formula	space group	case	functional	atomic volume [A^3/atom]	experiment
La4SnPb3O4 (lanthanum tin lead oxide)	No. 107	-	GAM	25.5	-
ordered In0.8Al0.2P	No. 44	-	r2SCAN+D3(BJ)	24.3	-
Sn4Ge3PbSi2	R3m	-	rev-vdW-DF2	30.3	-
Pb2CdO2I2	No. 12	-	optPBE-vdW	27.1	-
full-Heusler NbFe2Al	No. 225	-	SevenNet-l3i5 (machine-learned potential)	13.0	-
InAlPAs	R3m	at 3 GPa	optB86b-vdW	23.5	-
WC-type TaC	No. 187	-	HSE06	11.4	TaC (Fm-3m): volume 11.04 Å³/atom (diffraction)
VCo3Se4 (vanadium cobalt selenide)	No. 215	-	PBEsol	17.9	-
B2 NiMn	Pm-3m	-	MEAM (force field)	11.7	volume 13.23 Å³/atom (diffraction)
BiSb3Te6	No. 8	-	HSE06+D3(BJ)	31.5	-
TiAuZn2	P4/mmm	-	HSE06	15.8	-
Co-Rh-Ni-Mg compound Co2RhNi3Mg6	No. 71	+2% biaxial strain in the (001) plane	vdW-DF-cx	14.2	-